Simulation summary

## ZnAlSbTe (space group R3m)
HSE06, with r²SCAN's spin-orbit correction results
theoretical energy gap of the cell's light-absorbing material: 1.83 eV

## cubic Co8N (space group Fm-3m, no. 225), double counting: fixed, bands: pbesol, kelvin: 600
PBEsol+DMFT at 600 K with a fixed double counting results
DMFT magnetic-ion character of the band-edge states (lesser of the two edge values, 0 if there is no gap or a broad band defines it): 0.00 %

## ZrSnO4 (space group Cmmm)
the RPA on a reaction (on r²SCAN's orbitals, with some energies from r²SCAN) results
remark: from its rivals
RPA average voltage vs. Li down to 1.5 V: 1.83 V

## full-Heusler Sr2AuBi
r2SCAN results
E_f: -1.0 eV atom⁻¹

## orthorhombic YAlTe3 (space group Ama2, no. 40)
r²SCAN+rVV10 results
density: 4.58 g/cm³
energy above the convex hull of competing phases: 38 meV/atom
cohesive energy: 4.19 eV atom⁻¹

## orthorhombic perovskite TbFeO3
r2SCAN results
density: 7.74 g/cm³
energy above the convex hull of competing phases: -8 meV/atom
experimental value: density = 7.657 g/cm³ (single crystal, X-ray density, X-ray diffraction)

## melilite Sr2CoGe2O7
r2SCAN results
bulk elastic modulus: 85 GPa

## monoclinic Li4(OH)3Br (space group P21/m, no. 11)
HSE06 results
theoretical band gap: 6.1 eV

## hexagonal Rb2KMg3H9 (space group P63/mmc, no. 194)
r2SCAN results
remark: the crystal is unstable
decomposition energy per H2 released: 1.00 eV per molecule

## (411)-oriented tetragonal Ti4Ni4Ge7 surface (space group I4/mmm, no. 139), no spin
PBEsol results
γ_surf: 1.7 J m-2

## orthorhombic YPt2Si (space group Pnma, no. 62)
r2SCAN results
theoretical band gap: 0.0 eV

## FeCoB2 (space group Pmc21), double counting: fixed, bands: pbesol, kelvin: 300
PBEsol+DMFT at 300 K with a fixed double counting, paramagnetic results
paramagnetic DMFT band gap: 0.0 eV
DMFT quasiparticle mass enhancement m*/mb: 2.18
Sommerfeld coefficient γ per formula unit from DMFT: 24.2 mJ/(mol K²)
largest screened local moment along one axis from paramagnetic DMFT: 0.58 Bohr magnetons
largest equal-time local moment along one axis in DMFT: 1.83 Bohr magnetons

## rhombohedral IrCu3 (space group R-3m, no. 166)
r2SCAN results
mean atomic volume: 12 Å3/atom

## monoclinic Sr2CaUO6 (space group P21/c, no. 14)
r2SCAN results
shear modulus: 52 GPa
elastic modulus: 134 GPa

## pyrite-type OsS2 (space group Pa-3, no. 205)
r²SCAN, harmonic results
r2SCAN wavenumber of the lowest Γ-point optical phonon (negative when imaginary): 140 1/cm
r2SCAN maximum zone-center phonon frequency without the nonanalytic correction: 460 1/cm
lowest phonon frequency at cell-doubling wave vectors from r2SCAN (negative values denote imaginary modes): 100 1/cm
frequency of the leading phonon instability in r²SCAN (negative, 0 if no mode is unstable): 0 1/cm
maximum phonon frequency (r2SCAN): 471 1/cm
r²SCAN mean phonon frequency: 300 1/cm

## (110)-oriented tetragonal FeAl surface (space group P4/mmm, no. 123)
r2SCAN results
γ_surf: 1.9 J m-2

## orthorhombic MnFeGaO4 (space group Imma, no. 74)
HSE06 results
mean atomic volume: 11 Å3/atom

## tetragonal spinel CuCr2O4
HSE06 results
largest atom-resolved magnetic moment: 2.43 Bohr magnetons
spontaneous magnetization: 0.00 T
FM stabilisation energy against the most favourable competing order: -10.7 meV per magnetic atom
experimental value: ordered moment = 2.61 μB (for Cr, the total of its ferrimagnetic and antiferromagnetic components, at 2 K, by neutron diffraction, on a powder), net moment = 0.104 μB/atom (at 2 K, by SQUID magnetometry, on a powder)

## NbMoC (space group Fdd2)
the RPA on the bulk modulus (on r²SCAN's orbitals) results
bulk modulus in the random-phase approximation: 273 GPa

## (001)-oriented tetragonal GdFeSi surface (space group P4/nmm, no. 129)
r2SCAN results
work function Φ: 2.6 eV

## orthorhombic perovskite SmFeO3
r²SCAN+rVV10 results
mean atomic volume: 12 Å3/atom
experimental value: volume = 11.63 Å³/atom (diffraction)

## rhombohedral Zn5Se4S (space group R3m, no. 160)
G0W0 with spin-orbit coupling results
theoretical band gap: 2.7 eV
experimental value: ZnS0.2Se0.8 (P63mc): band gap = 2.84 eV (nanostructure, UV-vis absorption edge)

## orthorhombic BaSnS3 (space group Pnma, no. 62)
HSE06+D3 results
mean atomic volume: 23 Å3/atom

## rhombohedral Ca3Ni7B2 (space group R-3m, no. 166)
r2SCAN results
bulk elastic modulus: 114 GPa

## orthorhombic GaAsSe3 (space group Cmc21, no. 36)
rev-vdW-DF2 results
theoretical band gap: 0.4 eV

## Y3Ni2Si2 (space group Immm)
r2SCAN results
mean atomic volume: 20 Å3/atom

## triclinic RbHSeO3 (space group P-1, no. 2)
r2SCAN results
density: 3.75 g/cm³
energy above the convex hull of competing phases: -19 meV/atom
cohesive energy: 3.64 eV atom⁻¹

## tetragonal Zr4TiN5 (space group I4/m, no. 87)
r2SCAN results
density: 6.91 g/cm³
energy above the convex hull of competing phases: 49 meV/atom
cohesive energy: 7.04 eV atom⁻¹
electronic density of states at the Fermi level N(EF): 0.37 per eV per atom

## tetragonal LiAlO2 (space group P41212, no. 92)
r2SCAN results
net magnetization: 0.0 μB/atom

## orthorhombic RbSe4 (space group Pbcm, no. 57)
r²SCAN+rVV10 results
density: 4.29 g/cm³
energy above the convex hull of competing phases: 3 meV/atom
cohesive energy: 2.82 eV atom⁻¹

## B1 YbAs
r2SCAN results
mean atomic volume: 24 Å3/atom
experimental value: volume = 23.12 Å³/atom (diffraction)

## orthorhombic ScTeS (space group Cmcm, no. 63)
r²SCAN+rVV10 results
density: 4.54 g/cm³
energy above the convex hull of competing phases: 92 meV/atom
cohesive energy: 4.80 eV atom⁻¹
electronic density of states at the Fermi level N(EF): 0.26 per eV per atom